Q: What does r²SCAN+D3(BJ)-ATM give for the Cs₄RhO₄ (010) surface in C2/m, No. 12 (13.2 Å thick)?
A: The largest spin moment on one atom is 1.445 μB.

Q: What does mBEEF give for the Zn₃Al (110) surface in P4/mmm, No. 123 (5.9 Å thick) (remark: doubtful)?
A: The density of states within about 0.2 eV of the Fermi level is 0.441 states/eV per atom.

Task: estimate the WC result for Zr₂TaGe₂ in P4/mbm, No. 127 (remark: doubtful: it includes the strain energy of another functional's geometry).
Answer: formation energy -0.79 eV/atom

Q: What does hybrid DFT (HSE06) give for Ta₈GeS₁₅ in R3m, No. 160?
A: The density of states within about 0.4 eV of the Fermi level is 0.350 states/eV per atom.

Task: estimate the hybrid DFT (HSE06) result for InAl4P4As in Imm2.
Answer: lattice constant a 3.952 Å, lattice constant b 3.961 Å, lattice constant c 28.02 Å, density 3.193 g/cm³, mean distance to the nearest neighbour 2.404 Å and shortest distance between two atoms 2.376 Å

Q: What does hybrid DFT (HSE06) give for WSi₇GeC₇ in Cm, No. 8 (two dopants in close proximity)?
A: The density of states within about 0.4 eV of the Fermi level is 0.105 states/eV per atom.

Q: What does DFT (r2SCAN) give for the ScAu₂AgGa₂ (11-20) surface in P-3m1, No. 164 (6.7 Å thick)?
A: The density of states within about 0.2 eV of the Fermi level is 0.516 states/eV per atom.

Q: What does DFT-PBEsol give for Bi substituting for Mg (site 2 of 2) in MgS in Pmmn (1 in 24) (remark: doubtful)?
A: The computed widest gap near the Fermi level is 1.285 eV.

Task: estimate the DFT (r2SCAN) result for the Rb₂HOBr (100) surface in P2₁/m, No. 11 (13.1 Å thick).
Answer: ionization potential 4.40 eV

Task: estimate the DFT (LDA) result for the Zr₂MoGe₆ (001) surface in C222, No. 21 (20.6 Å thick) (remark: doubtful: it includes the strain energy of another functional's geometry).
Answer: surface energy 1.71 J/m2

Q: What does DFT-PBEsol give for neutral V(Al) (site 1 of 5) in Al₅As₂Sb₃ in R3m, No. 160 (40 atoms per supercell) (remark: doubtful)?
A: The net spin moment of the cell is 0.482 μB and the largest spin moment on one atom is 0.058 μB.

Task: estimate the DFT-PBEsol result for the (100) surface of Gd2CuO4 in I4/mmm (7.7 Å film).
Answer: density of states within about 0.2 eV of the Fermi level 0.409 states/eV per atom, spin polarisation near the Fermi level 17.02 % and largest spin moment on one atom 6.760 μB

Q: What does hybrid DFT (HSE06) give for AgZn₂Ga in P4/mmm, No. 123 (remark: doubtful: it includes the strain energy of another functional's geometry)?
A: The formation energy is 0.00 eV/atom.

Task: estimate the r²SCAN-L result for the PdAg₃ (0001) surface in P6₃/mmc, No. 194 (11.6 Å thick) (remark: doubtful).
Answer: work function 4.51 eV

Task: estimate the HSE12 result for the RhPt₂Ga₂ (11-20) surface in P-3m1, No. 164 (8.2 Å thick).
Answer: density of states within about 0.2 eV of the Fermi level 0.227 states/eV per atom

Q: What does GW (G0W0@r²SCAN) give for Na(Rb) in RbKS in Pnma, No. 62 (1 out of 8)?
A: The computed widest gap near the Fermi level is 3.900 eV and the computed gap between filled and empty levels is 3.900 eV.

Task: estimate the hybrid DFT (HSE06) result for the YbMgSn (10-10) surface in P-62m, No. 189 (19.5 Å thick).
Answer: computed band gap 0.00 eV

Task: estimate the hybrid DFT (HSE06) result for the Ca₃RhIn₃Ge₂ (10-10) surface in P-62m, No. 189 (19.0 Å thick) (remark: doubtful: it includes the strain energy of another functional's geometry).
Answer: surface energy 0.94 J/m2

Task: estimate the DFT-PBEsol result for Te(As) in Mg₂Si₂P₃As in C2, No. 5 (1 out of 8).
Answer: substitution energy 0.90 eV

Q: What does DFT (r2SCAN) give for the Cd₅STe₄ (100) surface in Imm2, No. 44 (9.0 Å thick)?
A: The ionization potential is 5.69 eV.

Task: estimate the hybrid DFT (HSE06) result for Sb(In) in CuAu-ordered CuInS₂ (1 out of 8) (remark: doubtful: it includes the strain energy of another functional's geometry).
Answer: substitution energy 2.37 eV

Q: What does DFT (r2SCAN) give for Nb substituting for La in La2BiO2 in I4/mmm (25% Nb)?
A: The density of states within about 0.4 eV of the Fermi level is 0.400 states/eV per atom.

Q: What does hybrid DFT (HSE06) give for neutral Gaᵢ in defect stannite ZnGa₂Se₄ in I-42m, No. 121 (35 atoms per supercell)?
A: The computed widest gap near the Fermi level is 1.227 eV and the computed gap between filled and empty levels is 0.000 eV.
Measurements on undoped ZnGa2Se4 (defective stannite, I-42m) find a band gap of 2.44 eV (single crystal, 0 K, temperature-dependent optical absorption).

Task: estimate the r²SCAN+SOC result for the Y₂Pt₄InAl (10-10) surface in P-3m1, No. 164 (7.7 Å thick) (remark: doubtful: it includes the strain energy of another functional's geometry).
Answer: surface energy 1.77 J/m2

Q: What does hybrid DFT (HSE06) give for P(N) (site 5 of 8) in YSc₃Al₄N₈ in Cm, No. 8 (3.12% P-doped) (remark: doubtful: the cells may differ in a second way, such as a distortion that only some of them made, so their differences needn't come from the stated change)?
A: The computed widest gap near the Fermi level is 2.075 eV and the computed gap between filled and empty levels is 2.075 eV.

Task: estimate the SOGGA result for NaRhS₂ in P-3m1, No. 164.
Answer: shear modulus (Hill average) 37.85 GPa, Young's modulus (Hill average) 97.32 GPa, elastic constant C11 155.2 GPa, elastic constant C12 60.00 GPa, elastic constant C13 43.51 GPa and elastic constant C33 98.42 GPa

Task: estimate the DFT-PBEsol result for the Ba₂SnBi₂ (100) surface in Cmc2₁, No. 36 (9.4 Å thick).
Answer: surface energy 0.51 J/m2

Q: What does DFT-PBEsol give for Ti₂PdCu₂Zn₂ in R-3m, No. 166?
A: The magnetic moment is 0.15 μB/atom.

Task: estimate the hybrid DFT (HSE06) result for a neutral Sr vacancy in Sr2MgZn4Si3 in P-4m2 (30-atom cell, from the pure elements) (remark: doubtful: it includes the strain energy of another functional's geometry).
Answer: formation energy 3.11 eV

Task: estimate the DFT (r2SCAN) result for neutral Zr(Cu) in Zr₂CuAs₄ in P-4m2, No. 115 (28 atoms per supercell).
Answer: mean outward shift of the defect site's first shell of neighbours 0.140 Å and largest shift of a host atom 0.156 Å

Task: estimate the hybrid DFT (HSE06) result for Fe(Cr) (site 2 of 4) in Ta₃Cr₈Ga in P3m1, No. 156 (1 out of 24) (remark: doubtful: it includes the strain energy of another functional's geometry).
Answer: substitution energy 0.15 eV

Q: What does SevenNet-l3i5 (machine-learned potential) give for the (110) surface of thortveitite-type Sc2Ge2O7 in C2/m (5.1 Å film)?
A: The surface energy is 0.86 J/m2.